DFT results

Q: What does r2SCAN meta-GGA give for Sr7ZrN6 (space group Pbcn, orthorhombic)?
A: The average volume per atom is 20.3 Å³ per atom.

Task: estimate the r2SCAN meta-GGA result for rock-salt YTe (space group Fm-3m).
Answer: average volume per atom 29.3 Å³ per atom
Experiment gives it a volume of 28.30 Å³/atom (diffraction).